compound & space group & case & expt. & method & remark & result \\
\hline
TaWS2Se2 & P3m1, trigonal & - & - & PBE+D3(BJ) & - & volume per atom 19.3 A^3/atom \\
ordered NiGe0.25Si0.75 & R3, rhombohedral & -1% biaxial strain in the (0001) plane & - & PBE & - & D(E) averaged from about 0.2 eV below to about 0.2 eV above E_F 0.369 states/eV per atom; E_strained − E_unstrained 1.925 meV per atom; mean biaxial stress (tension positive) -2.439 GPa \\
hafnium molybdenum nitride HfMoN2 & P-3m1, trigonal & - & - & PBE & - & average Fermi velocity 3.779 10⁵ m/s \\
MgCd3S2Se2 & P3m1, trigonal & - & - & PET-MAD-S 1.6 (machine-learned potential) & - & heat of formation -0.99 eV per atom \\
Co2AlNi & Pmmm & - & - & PBE & - & volume per atom 11.4 A^3/atom \\
Ca2Hf2GeCl5 & Immm, orthorhombic & - & - & PET-OMat-S (machine-learned potential) & - & volume per atom 23.9 A^3/atom \\
Ta3Nb3C2N4 & Cm, monoclinic & at 7.5 GPa & - & r2SCAN & - & D(E) averaged from about 0.4 eV below to about 0.4 eV above E_F 0.320 states/eV per atom \\
Sb2Te3 & Pnma & - & Sb2Te3 (trigonal, R-3m): hole mass 0.34 m_e (density-of-states) & PBE+D3 & - & hole conductivity effective mass (directional harmonic mean) 0.974 m₀ \\
PtCuSn2 & P-3m1 & -0.8% biaxial strain in the (0001) plane & - & PBEsol & doubtful & E_strained − E_unstrained 1.495 meV per atom \\
ordered ZnS0.5Se0.5 & P3m1, trigonal & - & - & HSE06 & - & calculated lowest direct band-gap energy E_dir 2.737 eV \\
Pb2CdSeTe2 & P-3m1 & - & - & PET-OMat-S (machine-learned potential) & - & heat of formation -0.42 eV per atom \\
tin bismuth niobium oxide Sn2BiNbO6 & P4/mmm, tetragonal & - & - & SCAN & - & D(E) averaged from about 0.2 eV below to about 0.2 eV above E_F 0.222 states/eV per atom \\
Co & Fm-3m, cubic & started as fcc & saturation moment per atom 1.7 μB (fcc, approximate value) & LDA & - & net magnetic moment μ 1.57 Bohr magnetons per atom \\
La-Fe-Sn compound LaFe4Sn2 & P4_2/mnm, tetragonal & - & - & PBE & - & largest atomic spin magnetic moment 2.340 Bohr magnetons \\
ordered P2S1.5Se1.5 & Cm, monoclinic & - & - & r2SCAN & doubtful: it includes the strain energy of another functional's geometry & heat of formation 0.04 eV per atom \\
L12 Pd3Sn & Pm-3m, cubic & - & - & PET-OMat-S (machine-learned potential) & - & compression modulus 146 GPa \\
cadmium manganese selenide CdMnSe2 & Cm, monoclinic & -1.6% biaxial strain in the (010) plane & - & LDA & - & net magnetic moment μ 0.00 Bohr magnetons per atom \\
Ga4As3Sb & R3m & -0.8% biaxial strain in the (0001) plane & - & PBEsol & - & volume per atom 23.8 A^3/atom \\
MoSiC2 & P3m1, trigonal & - & - & PBE & - & lowest ω_opt(Γ) (< 0 if imaginary) 157.2 1/cm \\
Rh-Ni-Al compound RhNiAl2 & P4/mmm, tetragonal & at 6 GPa & - & r2SCAN & - & D(E) averaged from about 0.2 eV below to about 0.2 eV above E_F 0.391 states/eV per atom; average Fermi velocity 4.991 10⁵ m/s \\
AlB3N4 & Pmm2, orthorhombic & at 1.5 GPa & - & MACE-MPA-0+D3(BJ) (machine-learned potential) & - & volume per atom 9.8 A^3/atom \\
rock-salt TmN & - & - & - & MACE-MPA-0 (machine-learned potential) & not the ground state; without LO-TO splitting & highest Γ-point phonon frequency 226 1/cm \\
cubic Ag2O & Pn-3m, cubic & - & volume 17.98 Å³/atom (diffraction) & PET-OMat-S (machine-learned potential) & - & volume per atom 18.6 A^3/atom \\
lithium bismuth niobium oxide Li2BiNbO6 & R-3, rhombohedral & at 2 GPa & - & AM05 & - & calculated lowest direct band-gap energy E_dir 1.596 eV \\
LaBN2 & P-1, triclinic & -3% biaxial strain in the (010) plane & LaBN2 (P-1): a = 6.613, b = 6.87, c = 7.798 Å (diffraction, on the paper's own axes) & PBEsol & - & cell parameter a 6.355 Å; lattice parameter b 6.897 Å; cell parameter along the c axis 7.523 Å; density 6.149 g/cc; mean distance to the closest neighbouring atom 1.697 Å; shortest center-to-vertex distance in the La coordination polyhedron 2.358 Å \\
LuY2N3 & Immm & - & - & PBE & - & density 7.612 g/cc; mean distance to the closest neighbouring atom 2.417 Å; cell parameter a 3.436 Å; lattice parameter b 4.862 Å; cell parameter along the c axis 10.31 Å; ⟨d⟩ from the Y site to its 6 NNs 2.438 Å \\
ordered MoS0.5Te1.5 & P3m1, trigonal & P3m1 order with 14% unlike pairs & - & rev-vdW-DF2 & - & volume per atom 23.5 A^3/atom \\
InAl5N6 & Cm & -1.2% biaxial strain in the (100) plane & - & PBEsol & - & average electron effective mass 0.28 m₀ \\
tetragonal perovskite SrHfO3 & - & - & SrHfO3 (Pnma): formation enthalpy -426.26 kcal/mol (298 K) & r2SCAN+rVV10 & doubtful: it includes the strain energy of another functional's geometry & heat of formation -3.80 eV per atom \\
ordered In0.5Ga0.5S & P3m1, trigonal & - & - & rev-vdW-DF2 & - & volume per atom 24.1 A^3/atom \\
calcium aluminum tantalum oxide Ca2AlTaO6 & I4/m, tetragonal & -2% uniaxial strain along [100] & - & HSE06@PBE & - & calculated VBM–CBM gap 5.94 eV \\
cubic LaAlO3 & Pm-3m & +3% uniaxial strain along [001], other dimensions held & unstrained LaAlO3 (perovskite, R-3c): band gap 5.6 eV & WC & - & calculated lowest direct band-gap energy E_dir 3.271 eV \\